Simulation summary

compound & symmetry & system & method & remark & result & expt. \\
\hline
Al$_{4}$NP$_{2}$Sb & P$\bar{4}$m2, #115 & - & r²SCAN & - & average volume per atom 19.1 Å^3/atom & - \\
SnGe$_{4}$C & P3m1, #156 & - & PET-OMat-S (machine-learned potential) & - & K$_{0}$ 59 GPa & - \\
LiLaHfTiO6 & F-43m & - & PBEsol & - & average volume per atom 12.3 Å^3/atom & - \\
MnFe3Ni4 & I4/mmm & +1% uniaxial strain along [001] & PBE & - & N(E) within ~0.2 eV of E$_{F}$ 0.936 states/eV per atom; spin polarisation near the Fermi level -22.15 %; maximum site-projected spin moment 2.930 Bohr magnetons; strain energy 0.672 meV atom⁻¹; uniaxial stress (tension positive) 1.206 GPa & - \\
SrSnTe$_{3}$ & P6$_{3}$/mmc, #194 & - & PBE+D3(BJ) & - & N(E) within ~0.2 eV of E$_{F}$ 0.714 states/eV per atom & - \\
NiTi$_{2}$P$_{2}$O$_{10}$ & P2$_{1}$/c, #14 & - & PBE+U & - & average volume per atom 11.9 Å^3/atom & - \\
Bi$_{2}$TeI & R$\bar{3}$m, #166 & (0001) biaxial strain, ε$_{∥}$ = +1.5%, ε$_{⊥}$ = 0 & PBE+D3(BJ) & - & strain energy 3.516 meV atom⁻¹; average in-plane normal stress (+ tensile, − compressive) 0.995 GPa & - \\
ZrMoSi$_{4}$ & Cmme, #67 & - & LDA (VWN) & - & N(E) within ~0.4 eV of E$_{F}$ 0.284 states/eV per atom & - \\
rutile germanium oxide & P4$_{2}$/mnm, #136 & at p = 5 GPa & PBE0 & - & calculated band gap E$_{g}$ 4.55 eV & GeO2 (rutile, P42/mnm) at ambient pressure: band gap 4.68 eV (10 K, optical absorption) \\
InGa$_{2}$Al$_{3}$As$_{6}$ & Cm, #8 & -1% equibiaxial strain in (001) & HSE06@PBE & - & calculated smallest valence-to-conduction band gap at the same k-point 1.408 eV & - \\
InGaSTe & Fmmm & - & SevenNet-0 (machine-learned potential) & - & average volume per atom 28.2 Å^3/atom & - \\
K$_{2}$PdH$_{4}$ & I4/mmm, #139 & - & PBE & - & N(E) within ~0.2 eV of E$_{F}$ 0.181 states/eV per atom & - \\
ordered ZrGa$_{1.5}$Al$_{1.5}$ & P$\bar{4}$m2, #115 & - & PW91 & - & N(E) within ~0.2 eV of E$_{F}$ 0.467 states/eV per atom & - \\
ZnFeC$_{2}$O$_{6}$ & R$\bar{3}$, #148 & - & PBE0 & - & calculated band gap E$_{g}$ 0.00 eV & - \\
Nb$_{6}$CoCu & Pm$\bar{3}$, #200 & +1.6% [001] uniaxial strain & LDA & - & N(E) within ~0.2 eV of E$_{F}$ 0.947 states/eV per atom; strain energy 3.858 meV atom⁻¹ & - \\
ordered CsBaCl$_{2.5}$Br$_{0.5}$ & Cmmm, #65 & - & PBEsol & - & electron effective mass m* 0.45 mₑ & - \\
ordered CdSe$_{0.2}$Te$_{0.8}$ & I$\bar{4}$, #82 & +3% [110] uniaxial strain & PBEsol & - & average volume per atom 32.8 Å^3/atom & - \\
ordered In$_{0.5}$Al$_{0.5}$P$_{0.5}$Sb$_{0.5}$ & P3m1, #156 & -1% equibiaxial strain in (11$\bar{2}$0) & PBE & - & N(E) within ~0.2 eV of E$_{F}$ 0.078 states/eV per atom; strain energy 1.663 meV atom⁻¹; average in-plane normal stress (+ tensile, − compressive) -0.985 GPa & - \\
MnFeCo3Ni3 & P-4m2 & - & PBEsol & doubtful & spin polarisation near the Fermi level -12.59 % & - \\
ZnGeN2 & P3m1 & - & mBJ & doubtful: the gap is so narrow that the bands may be crossed or inverted & calculated band gap E$_{g}$ 0.11 eV & ZnGeN2 (Pna21): band gap 3.2 eV (powder, diffuse reflectance at room temperature) \\
t-hafnium dioxide & - & -2% equibiaxial strain in (001) & PBE & - & average volume per atom 10.8 Å^3/atom & unstrained HfO2 (P21/c): volume 11.53 Å³/atom (diffraction) \\
ordered W$_{0.5}$Mo$_{0.5}$SSe & P$\bar{6}$m2, #187 & - & GFN1-xTB (tight binding) & - & C13 12.26 GPa; C33 79.05 GPa; C44 9.63 GPa; ν$_{VRH}$ 0.265 & - \\
InGaS$_{3}$ & C2/m, #12 & +1% equibiaxial strain in (001) & PBEsol & doubtful & m$_{h}$* (harmonic average over directions) 0.980 mₑ & - \\
TaNi$_{9}$Al$_{2}$ & P4/mmm, #123 & - & PBE & - & maximum site-projected spin moment 0.090 Bohr magnetons & - \\
Pt$_{3}$SSe$_{5}$ & P3m1, #156 & -0.5% [11$\bar{2}$0] uniaxial strain & PBE+D3(BJ) & - & N(E) within ~0.2 eV of E$_{F}$ 0.213 states/eV per atom; strain energy 0.221 meV atom⁻¹; uniaxial stress (tension positive) -0.691 GPa & - \\
MgScS$_{2}$I & I$\bar{4}$m2, #119 & keeping the MgScSe$_{2}$I lattice & PBEsol & without LO-TO splitting & highest Γ-point phonon frequency 299 cm⁻¹ & - \\
Sc2InGaSe6 & R3 & - & MS2 & - & electron effective mass m* 0.28 mₑ & - \\
Mo$_{2}$Al$_{3}$ & I4/mmm, #139 & - & PET-MAD-S 1.6 (machine-learned potential) & - & average volume per atom 15.4 Å^3/atom & - \\
Mg2Cd4S3Se3 & P3m1 & - & LDA & - & calculated smallest valence-to-conduction band gap at the same k-point 0.798 eV & - \\
TaSnS2Se2 & - & sheet, +0.8% biaxial strain in its plane & LDA & - & N(E) within ~0.2 eV of E$_{F}$ 0.401 states/eV per atom; strain energy 0.880 meV atom⁻¹; mean in-plane stress (σ$_{xx}$ + σ$_{yy}$)/2 (negative in compression) 0.514 N/m & - \\
Li$_{2}$HfMoO$_{6}$ & R3, #146 & - & CHGNet 0.3.0 (machine-learned potential) & without LO-TO splitting & highest Γ-point phonon frequency 764 cm⁻¹ & - \\
ordered Mg$_{1.5}$Zn$_{1.5}$WN$_{4}$ & Pm, #6 & - & PBEsol & - & isotropic aggregate V$_{S}$ 3.059 km s⁻¹; θ$_{D}$ from the mean sound velocity 439.8 K & - \\